Computed values

Compound & Space group & Case & Method & Result & experimental value \\
\hline
rhombohedral YOF & R-3m & started as R-3m & r²SCAN & volume per atom 13.1 Å³/atom & volume 13.10 Å³/atom (diffraction) \\
MgZn3O4 & #156 & under biaxial strain of -2.4% in the (11-20) plane & PBEsol & directional harmonic mean hole mass ⟨1/mh*⟩⁻¹ 0.733 mₑ; strain energy Es 7.423 meV/atom; average in-plane normal stress (+ tensile, − compressive) -3.829 GPa & - \\
BaPbNb2O6 & #225 & - & PBE & volume per atom 13.8 Å³/atom & - \\
Al3GaP4 & #8 & +1.2% [010] uniaxial strain & GFN1-xTB (tight binding) & strain energy Es 0.973 meV/atom; uniaxial stress (tension positive) 1.170 GPa & - \\